MgB7 (Imma): calculated and measured properties

Volume
- calculated, r2SCAN+rVV10: 7.85 Å³/atom
- calculated, DFT-r2SCAN: 7.87 Å³/atom
- calculated, DFT-PBEsol: 7.81 Å³/atom
- calculated, DFT-HSE06: 7.81 Å³/atom
- experiment: 7.95 Å³/atom (293 K, diffraction)

Band gap
- calculated, r2SCAN+rVV10: 1.66 eV
- calculated, HISS: 2.45 eV
- calculated, DFT-HSE06: 2.16 eV
- calculated, G₀W₀@r2SCAN: 2.28 eV
- calculated, GW (G₀W₀@r2SCAN): 2.30 eV
- calculated, DFT-r2SCAN: 1.69 eV
- calculated, DFT-PBEsol: 1.41 eV
- calculated, an optimally tuned hybrid: 2.25 eV
- calculated, DD-r2SCANH: 2.28 eV
- experiment: 1.9 eV (single crystal, UV-vis spectroscopy)

Density
- calculated, r2SCAN+rVV10: 2.64 g/cm³
- calculated, DFT-r2SCAN: 2.64 g/cm³
- calculated, DFT-HSE06: 2.66 g/cm³
- calculated, DFT-PBEsol: 2.66 g/cm³
- experiment: 2.59 g/cm³ (MgAlB14 type, powder)